Calculated properties

Task: estimate the PBEsol+U result for PrCo2B2 (I4/mmm).
Answer: volume per atom 12.5 Å³ per atom

Task: estimate the rVV10 result for Sn2PbGeSe2Te2 (Pm, monoclinic) (under biaxial strain of -1.6% in the (001) plane).
Answer: volume per atom 30.3 Å³ per atom

Q: What does DFT-r2SCAN give for CO2 (carbon dioxide) (C2, monoclinic) (under biaxial strain of -3% in the (001) plane)?
A: The volume per atom is 8.8 Å³ per atom.
When unstrained CO2 (Pa-3) is measured, the volume is 14.82 Å³/atom (150 K, diffraction).

Q: What does DFT-PBEsol give for 4H-zinc monosulfide (under an applied pressure of 2.5 GPa)?
A: The volume per atom is 18.7 Å³ per atom.
In the lab, ZnS (4-layer polytype, P63mc) at ambient pressure shows a volume of 19.81 Å³/atom (diffraction).

Q: What does SCAN+rVV10 give for Si2CGe (Fmm2, orthorhombic) (under uniaxial strain of -0.8% in the [001] direction)?
A: The volume per atom is 16.2 Å³ per atom.

Q: What does DFT-r2SCAN give for Si2Ge3 (Imma, orthorhombic)?
A: The volume per atom is 21.6 Å³ per atom.

Task: estimate the SevenNet-l3i5 (machine-learned potential) result for WTiSi2 (Imm2, orthorhombic).
Answer: volume per atom 14.7 Å³ per atom

Q: What does DFT-HSE06 give for ThNF (thorium nitride fluoride) (R-3m, rhombohedral) (under biaxial strain of +0.75% in the (0001) plane)?
A: The volume per atom is 15.7 Å³ per atom.